crystal	space group	case	method	remark	result	experimental value
ordered Rb0.25K0.5Na0.25Br	No. 10	(001) plane strained biaxially by -1.5%	MACE-MPA-0 (machine-learned potential)	-	strain energy E$_{s}$ 1.239 meV per atom; average in-plane stress (tensile positive) -0.372 GPa	-
CrTiSi$_{3}$C$_{5}$	P3m1	+0.5% equibiaxial strain in (0001)	r2SCAN+rVV10	-	maximum local spin moment 1.813 μ_B; strain energy E$_{s}$ 0.795 meV per atom; average in-plane stress (tensile positive) 2.290 GPa	-
PtNi	R-3m	in the CuNi lattice	optB86b-vdW	-	density of electronic states g(E) within roughly 0.2 eV on either side of the Fermi level 1.346 states/eV per atom; mean Fermi speed 3.728 10⁵ m/s; DOS spin polarization near E$_{F}$ -47.30 %; maximum local spin moment 0.590 μ_B	unstrained Ni0.5Pt0.5 (alloy, Fm-3m): ordered moment 0.28 μB (for Ni, magnetic diffuse neutron scattering)
GaAlSe3	Cc	-	WC	-	m$_{e}$* 0.18 mₑ	-
MgYAu$_{2}$Zn$_{2}$	P-3m1	-	r2SCAN	-	density of electronic states g(E) within roughly 0.2 eV on either side of the Fermi level 0.408 states/eV per atom	-
Cs$_{2}$CaCd$_{2}$S$_{4}$	C2/m	-	HISS+SOC	-	calculated band gap 3.46 eV	-
cadmium aluminate	P-42m	-	PET-OMAD-S (machine-learned potential)	-	elastic stiffness constant C$_{44}$ 27.40 GPa; Poisson's ratio (Hill) 0.350	-
Ag2HgSnS4	I-42m	+1% uniaxial strain along [001]	HISS	-	calculated band gap 1.56 eV	unstrained Ag2HgSnS4 (orthorhombic): band gap 1.45 eV (77 K)
Sr$_{3}$Ca$_{3}$GeS$_{8}$	R-3m	-	rev-vdW-DF2	-	hole conductivity effective mass (directional harmonic mean) 0.486 mₑ	-
LiY$_{4}$Zn$_{2}$Al	R-3m	-	PET-OMAD-S (machine-learned potential)	-	heat of formation -0.27 eV per atom	-
CsInCl$_{2}$	C2/c	-	HISS	-	calculated direct band gap 3.405 eV	-
BaMg4Sn2Si	P4/mmm	-	PET-MAD-S 1.6 (machine-learned potential)	-	bulk modulus 44 GPa	-
AgAuSb	P4/nmm	-	r2SCAN	-	density of electronic states g(E) within roughly 0.4 eV on either side of the Fermi level 0.296 states/eV per atom; frequency of the highest optical mode at Γ in the computed cell 154.5 1/cm	-
HfRhPtGa	I-4m2	-	PET-OMat-S (machine-learned potential)	-	lowest zone-centre optic mode frequency (negative when imaginary) 108.4 1/cm	-
In$_{2}$Ga$_{2}$S$_{5}$Se	C2	-	LDA	-	cell volume per atom 20.1 Å³ per atom	-
Ca$_{2}$AlBiO$_{6}$	I4/m	in the Sr$_{2}$AlBiO$_{6}$ lattice	HSE06	-	calculated band gap 2.54 eV	-
BaSrRh2Co2As4	C222	-	LDA	-	density of electronic states g(E) within roughly 0.4 eV on either side of the Fermi level 0.754 states/eV per atom; mixing energy relative to SrRhCoAs$_{2}$ and BaRhCoAs$_{2}$ in the I-4m2 structure 6.110 meV per atom	-
HfV$_{4}$W	F-43m	-	MACE-MPA-0 (machine-learned potential)	-	lowest zone-centre optic mode frequency (negative when imaginary) 109.6 1/cm	-
AuSnSb	P3m1	under 1.5 GPa pressure	vdW-DF-cx	without LO-TO splitting	top zone-centre optical mode 138 1/cm	-
platinum digermanide	Pnnm	-2% equibiaxial strain in (001)	PBEsol	without LO-TO splitting	top zone-centre optical mode 255 1/cm	-
In$_{2}$Ga	C2/m	-	PBEsol	-	density of electronic states g(E) within roughly 0.2 eV on either side of the Fermi level 0.416 states/eV per atom	-
Sn$_{2}$Pt$_{2}$S$_{7}$Te	Cm	under +1.8% shear between [001] and [010]	r2SCAN	-	lowest zone-centre optic mode frequency (negative when imaginary) 71.22 1/cm	-
zinc-blende beryllium sulfide	F-43m	+1% [001] uniaxial strain	PBEsol	without LO-TO splitting	top zone-centre optical mode 575 1/cm	-
Ir2CuZn	P4mm	-0.75% uniaxial strain along [100]	HSE06	-	lowest zone-centre optic mode frequency (negative when imaginary) 108.4 1/cm	-
In2Al5P7	R3m	-	LDA	-	calculated direct band gap 1.781 eV	-
LaZnPO	P4/nmm	-	r2SCAN	-	mean phonon thermal conductivity κ$_{ph}$ at a temperature of 300 K 8.491 W/m·K; lattice thermal conductivity perpendicular to the c axis at 300 K 10.68 W/m·K; lattice thermal conductivity in the c direction at 300 K 4.106 W/m·K; isotropic average of the lattice thermal conductivity tensor at 300 K in the absence of isotopic disorder 8.642 W/m·K	-
strontium metaniobate	Pbam	-	r2SCAN	-	frequency of the highest optical mode at Γ in the computed cell 863.4 1/cm	-
Ba$_{3}$La	P4/mmm	-	LDA	doubtful	density of electronic states g(E) within roughly 0.2 eV on either side of the Fermi level 1.161 states/eV per atom	-
Mg4O3F2	C2/m	-	PBEsol+D3	-	cell volume per atom 10.4 Å³ per atom	-
Rh	I4/mmm	-	SCAN	-	cell volume per atom 13.9 Å³ per atom	Rh (Fm-3m): volume 13.75 Å³/atom (diffraction)
zinc-blende GaN	F-43m	+1.2% shear strain between [110] and [001]	HSE06	-	calculated direct band gap 2.963 eV	unstrained GaN (zincblende, F-43m): band gap 3.23 eV (298 K)
LaAlGe	P6/mmm	-	MS2	-	cell volume per atom 23.9 Å³ per atom	LaAlGe (I41md): volume 23.23 Å³/atom (diffraction)